Calculated properties

formula  space group  case  method  remark  result  experiment
orthorhombic MnOs₂Al₃  Cmmm, orthorhombic  -  r²SCAN  -  density of electronic states g(E) within roughly 0.4 eV on either side of the Fermi level 0.276 states/eV per atom; highest zone-center phonon frequency of the computed cell 387.7 cm⁻¹; maximum local spin moment 3.464 μB  -
monoclinic Rb₂Cs₂ThO₄  C2/m, monoclinic  -  GGA-PBEsol  -  V/N 24.2 Å^3/atom  -
rhombohedral Sn₄MgSe₂Te₃  R3m, rhombohedral  -  MACE-MPA-0 (machine-learned potential)  -  E_f -0.47 eV/atom  -
orthorhombic Ag₂GeTe₂Se  Cmc2₁, orthorhombic  -  GW (G0W0@r²SCAN)  -  computed minimum direct band gap 0.612 eV  -
tetragonal AgScZr₂  P4mm, tetragonal  -  r²SCAN  -  density of electronic states g(E) within roughly 0.2 eV on either side of the Fermi level 1.218 states/eV per atom; ⟨v_F⟩ 2.258 10⁵ m/s; ħω_p (directional average) 3.550 eV; ħω_p,ab 3.665 eV; c-axis unscreened plasma energy 3.308 eV; orientation-averaged ρλ product 12.44 10⁻¹⁶ Ω m²  -
cubic HfCu₄Au  F-43m, cubic  -  GGA-PBEsol  -  electrical resistivity at 300 K 28.0 μΩ·cm  -
tetragonal WPd₂Ag  P4/mmm, tetragonal  -0.75% (001) biaxial strain  GGA-PBEsol  without LO-TO splitting  highest-frequency Γ mode without LO–TO splitting 216 cm⁻¹  -
NiAlSb  F-43m  -  r²SCAN  -  calculated density 6.666 g/cc; average nearest-neighbor distance 2.560 Å; lattice parameter a 5.913 Å; Sb-site bond length averaged over the 4 nearest neighbours 2.560 Å  -
tetragonal Ti₄IrZn₃  P4/mmm, tetragonal  fixed Sc₄IrZn₃ cell  GGA-PBEsol  -  density of electronic states g(E) within roughly 0.2 eV on either side of the Fermi level 0.961 states/eV per atom  -
CsKNa2Te2  P4mm  -  DD-RSH-CAM  -  computed minimum direct band gap 3.547 eV  -
fluorite-type PtSn₂  -  biaxially strained by +2.4% in the (110) plane, cell otherwise fixed  PET-OMAD-S (machine-learned potential)  without LO-TO splitting  highest-frequency Γ mode without LO–TO splitting 131 cm⁻¹  -
rutile-type TaO₂  -  -  WC  -  density of electronic states g(E) within roughly 0.2 eV on either side of the Fermi level 0.406 states/eV per atom  -
HfAg2  P6/mmm  -  HSE  -  computed E_g 0.00 eV  -
tetragonal AgCu₅  P4/mmm, tetragonal  -  GGA-PBEsol  -  E_f 0.05 eV/atom  -
monoclinic Bi₆S₂Se₂Te₅  C2/m, monoclinic  -  rVV10  -  E_f -0.30 eV/atom  -
Au2HgSiSSe3  Cm  on the lattice of Ag2HgSiSSe3  PET-MAD-S 1.6 (machine-learned potential)  -  lowest optical-branch frequency at the BZ center (negative for an imaginary mode) 17.72 cm⁻¹  -
3C-SiC  F-43m  +1.5% shear strain between [110] and [001]  r²SCAN  -  average nearest-neighbor distance 1.878 Å; distance from carbon to the closest atom in its first coordination shell 1.878 Å; maximum distance from C to its first-shell neighbors 1.895 Å  -
rhombohedral RuCuBi₂O₆  R3, rhombohedral  -  r²SCAN  not the ground state; doubtful  V/N 12.7 Å^3/atom  -
L12 VPd₃  -  -  SevenNet-0 (machine-learned potential)  not the ground state  V/N 14.9 Å^3/atom  VPd3 (I4/mmm): volume 14.34 Å³/atom (diffraction)
tetragonal AlBP₂  P-4m2, tetragonal  P = 12 GPa  GGA-PBEsol  -  V/N 14.4 Å^3/atom  -
hexagonal CdTi  P-6m2, hexagonal  -  r²SCAN+rVV10  -  density of electronic states g(E) within roughly 0.2 eV on either side of the Fermi level 0.685 states/eV per atom  -
monoclinic YScGe₂O₇  C2, monoclinic  -  GGA-PBEsol  without LO-TO splitting  highest-frequency Γ mode without LO–TO splitting 879 cm⁻¹  -
rhombohedral CdIn₄P₄S  R3m, rhombohedral  -  PBE0  -  computed minimum direct band gap 1.914 eV  -
zinc-blende Sn₀.₅Ge₀.₅  -  P = 1.5 GPa  GGA-PBEsol  -  density of electronic states g(E) within roughly 0.2 eV on either side of the Fermi level 0.036 states/eV per atom  -
orthorhombic BaSbAs  Amm2, orthorhombic  -  GGA-PBEsol  -  bulk modulus 32 GPa  -
tetragonal BaPdGa₃  I4mm, tetragonal  -  optB88-vdW  doubtful: it includes the strain energy of another functional's geometry  E_f -0.59 eV/atom  -
orthorhombic YTeBr  Pmmn, orthorhombic  +2% (001) biaxial strain  DFT-LDA  -  V/N 33.3 Å^3/atom  -
orthorhombic Ga₂NP  Pmn2₁, orthorhombic  -  r²SCAN+D4  -  V/N 15.2 Å^3/atom  -
tetragonal Ni₂B  I4/mcm, tetragonal  P = 6 GPa  HSE  without LO-TO splitting  highest-frequency Γ mode without LO–TO splitting 482 cm⁻¹  -
monoclinic Ga₂In₂N₃As  Cm, monoclinic  -  HSE  -  E_f 0.10 eV/atom  -
CrB-type NiB  -  -  MACE-MPA-0 (machine-learned potential)  without LO-TO splitting  highest-frequency Γ mode without LO–TO splitting 694 cm⁻¹  -
Ag6Ga  C2/m  -  r²SCAN  -  density of electronic states g(E) within roughly 0.2 eV on either side of the Fermi level 0.269 states/eV per atom  -